First-principles data

With DFT-LDA, we obtain for hexagonal mercury monoxide (under biaxial strain of +0.75% in the (0001) plane) a mean atomic volume of 15.5 Å3/atom. In experiments on unstrained HgO (Imm2), the volume is 16.13 Å³/atom (diffraction). With MACE-MPA-0 (machine-learned potential), we obtain for Ni2PdPtSi4 [Pm] (under biaxial strain of +1% in the (001) plane) a mean atomic volume of 13.8 Å3/atom.